Calculated properties

MEAM (force field) predicts that MgAl(0 0 1) (#227) (10.6 Å slab) has a surface energy per unit area of 0.71 J/m2. GGA-PBEsol gives the (10-10) surface of α-Ta2C (P-3m1) (13.4 Å film) a WF of 3.72 eV. r2SCAN meta-GGA gives Sn2PtSSe5 (#8) (remark: doubtful) a me* of 0.49 m₀. PET-OMat-S (machine-learned potential) gives a neutral Ti vacancy (site 3 of 3) in TaTi3Si4 (#47) (32-atom cell, chemical potentials of the pure elements) a ΔEf of 2.23 eV. GGA-PBEsol gives a neutral B vacancy (site 2 of 2) in ordered Ga0.5Al1.5BN3 (#8) (36-atom cell, chemical potentials of the pure elements) a ΔEf of 7.03 eV. HSE06 hybrid DFT gives a neutral Sn vacancy in zinc-blende Si0.5Sn0.5 (32 atoms per supercell) a calculated widest gap in the density of states around EF of 0.241 eV and a calculated E_gap (HOMO-LUMO) of 0.000 eV. PET-MAD-S 1.6 (machine-learned potential) gives BaAg2TiSe4(0 0 1) (#23) (12.6 Å slab) a surface energy per unit area of 0.29 J/m2. WC predicts that delta-TiH2 (#225) has an electronic DOS in a window of about ±0.4 eV centered on the Fermi energy of 0.470 states/eV per atom. r2SCAN meta-GGA predicts that wurtzite ZnS(10-10) (6.6 Å slab) has a mean nearest-neighbor separation of 2.250 Å, a slab thickness between the outermost nuclei of 4.739 Å and a minimum distance between any two atoms of 2.211 Å. GGA-PBE gives ordered Cs0.5K0.5Br(11-20) (#166) (9.9 Å slab) a calculated band gap of 3.79 eV. GGA-PBEsol gives the (0001) surface of alpha-Ti (P63/mmc) (9.2 Å film) a surface energy per unit area of 2.16 J/m2. As measured, Ti (P63/mmc) has a mean surface energy of 1.7 J/m². SevenNet-l3i5 (machine-learned potential) predicts that the (100) surface of FeYAsS (P4/nmm) (4.4 Å film) has a surface energy per unit area of 0.03 J/m2. GGA-PBEsol predicts that Bi incorporated on the Si sublattice (next to 5 Ge and 5 W) in WGeSi (#8) (substitution level 1/12) has an electronic DOS in a window of about ±0.4 eV centered on the Fermi energy of 0.224 states/eV per atom. DFT-LDA predicts that a 2D sheet of TiSnS4 (#10) (2 ML) has a calculated band gap of 0.00 eV. GGA-PBE gives P on a lattice site (site 1 of 2) in 4H-Ge (substitution level 1/32) an a-axis lattice constant of 4.085 Å, a unit-cell parameter c of 13.28 Å, an average distance from the dopant site to its 4 nearest neighbors of 2.476 Å and a lattice volume change on a per-atom basis of -0.042 %. GGA-PBE predicts that InAlSbBi (R3m) has an atomic volume of 34.9 Å³ per atom. GGA-PBEsol predicts that Ba2LaNbO6(0 1 0) (#12) (6.1 Å slab) has a mean nearest-neighbor separation of 2.126 Å, a slab thickness between the outermost nuclei of 4.917 Å and a minimum distance between any two atoms of 1.822 Å. DFT-LDA gives a sheet of Ti2Sn2S7Se (Cm) (1 layer) (remark: doubtful) a WF of 6.38 eV. r2SCAN+D3(BJ) gives α-AgF2 an atomic volume of 13.6 Å³ per atom. In experiments on it, the volume is 13.59 Å³/atom (diffraction). GGA-PBEsol predicts that ordered Ga0.25Al0.75N(11-20) (#156) (7.9 Å slab) has a conduction band minimum below the vacuum level of 3.38 eV. GGA-PBE predicts that a neutral Si antisite on the N site in willemite-II Si3N4 (28-atom supercell, N-rich conditions) has a ΔEf of 9.78 eV. GGA-PBE predicts that Ta substituting for Ti in C54 TiSi2 (Fddd) (1 in 12) has an a-axis lattice constant of 4.812 Å, a unit-cell edge length b of 8.271 Å, a unit-cell parameter c of 8.569 Å, an average distance from the dopant site to its 10 nearest neighbors of 2.709 Å and a lattice volume change on a per-atom basis of 0.282 %. PET-OMat-S (machine-learned potential) gives Cu incorporated on the Mn sublattice in KMn2As2 (#139) (substitution level 1/10) a substitution energy E_sub of 0.21 eV. PBEsol+D3 predicts that AlBSbAs (Pm) has a calculated band gap of 0.00 eV. PET-OMat-S (machine-learned potential) predicts that a neutral Ge antisite on the Si site (site 2 of 2) in ordered Ge0.25Si0.75O2 (#5) (24-atom cell, chemical potentials of the pure elements) has a ΔEf of 3.60 eV. PBE+D3(BJ) gives a neutral S antisite on the Se site (site 1 of 3) in ordered NbS0.5Se1.5 (#187) (36 atoms per supercell) (remark: doubtful) an electronic DOS in a window of about ±0.4 eV centered on the Fermi energy of 0.714 states/eV per atom. GGA-PBE predicts that a neutral Ag vacancy (site 1 of 2) in Ag3Sb (#59) (32-atom supercell, Ag-rich conditions) has a ΔEf of 0.04 eV. PBE+D3(BJ) predicts that a 2D sheet of Li2Mo6P3Cl3 (#6) (1L) has a mean nearest-neighbor separation of 2.509 Å, a height difference Δz between the highest and lowest atoms of 5.859 Å, an a-axis lattice constant of 4.379 Å and a unit-cell edge length b of 8.442 Å. PW91 predicts that a neutral Nb antisite on the Ta site in ordered Ta0.25Nb0.75C (#221) (32-atom cell, chemical potentials of the pure elements) (remark: doubtful: it includes the strain energy of another functional's geometry) has a ΔEf of 0.06 eV. GGA-PBEsol gives VSiC2 (P3m1) an electronic DOS in a window of about ±0.2 eV centered on the Fermi energy of 0.423 states/eV per atom, a VRH shear modulus G of 92.80 GPa, a Hill Young's modulus EH of 243.5 GPa, a C11 of 379.4 GPa, a C12 of 130.5 GPa and a C13 of 137.4 GPa. PBE0@PBE gives Pb2GeSiO8 (C2/m) a calculated band gap of 0.30 eV. MS2 gives wurtzite AlSb(10-10) (11.3 Å slab) a conduction band minimum below the vacuum level of 3.82 eV. Experimentally, AlSb (zincblende, F-43m) has an electron affinity of 3.64 eV (298 K).